Computed values

trigonal molybdenum sulfoselenide (MoSeS) [P-3m1] was studied in HSE06, where its theoretical widest gap near the Fermi level equals 1.171 eV and its theoretical gap between filled and empty levels equals 1.171 eV. In the lab, MoSeS (P3m1) shows an optical gap of 1.78 eV (film, 1 layer, 0 K, photoluminescence of the neutral exciton).
Within HSE06, La substituting for Mg in MgZn2Te3 [P3m1] (1 in 4) (remark: doubtful) is found to have a net spin moment of the cell of 0.005 μB and a largest spin moment on one atom of 0.001 μB.
A (110)-oriented surface of cubic stannic sulfide (SnS2) [Pa-3] (slab thickness = 6.8 Å) was studied in HSE06, where its ionization potential equals 5.89 eV. Experiment gives SnS2 (P-3m1) an ionisation energy of 6.54 eV.
The (10-10) surface of RhB [P63/mmc] (11.6 Å film) was studied in PBE, where its density of states within about 0.2 eV of the Fermi level equals 0.203 states/eV per atom.